formula	symmetry	system	method	remark	net moment [μB/atom]	measured
monoclinic Ba3SrCrO6	No. 15	-	PBE+U	-	0.18	-
orthorhombic CoFe2	No. 69	(001) in-plane biaxial strain of -3%	DFT-r2SCAN	-	2.38	-
cubic Ba2CaIrO6	No. 225	-	DFT-PBE	-	0.28	-
rhombohedral Fe3Co3Si2	No. 160	+1% (0001) biaxial strain, out-of-plane dimension fixed	BLYP	-	1.31	unstrained Fe1.5Co1.5Si (alloy, Fm-3m): saturation moment per atom = 1.405 μB (1.8 K, SQUID magnetometry)
LiRu3Si2	P6/mmm	-	PW91	-	0.23	-
cubic cobalt	No. 225	-	DFT-PBEsol	-	1.62	saturation moment per atom = 1.7 μB (fcc, bulk phase value)
orthorhombic TiVO4	No. 30	-1% strain applied along the [001] axis	DFT-PBEsol	-	0.17	-
tetragonal RhCoAl2	No. 123	-	DFT-PBEsol	-	0.04	-
orthorhombic Mg2CrNO6	No. 63	-	PBE+U	-	0.00	-
TaCrC2	R-3m	-	rSCAN	-	0.55	-
Fe2Pt2Co3	I4/mmm	-1.5% biaxial strain in the (100) plane	DFT-PBE	-	1.61	-
CsCl-type TiAu	-	-	DFT-PBE	-	0.50	-
Sr2TiMnO6	P4/mmm	at 12 GPa	DFT-HSE06	not the ground state	0.30	-
Lu2MnS4	Fd-3m	+0.5% uniaxial strain along [110]	DFT-PBEsol	-	0.71	-
rhombohedral Sb2FeGaO6	No. 146	(0001) in-plane biaxial strain of -2%	DFT-PBEsol	-	0.50	-
trigonal Zn2NiO3	No. 164	-	HSEsol	-	0.00	-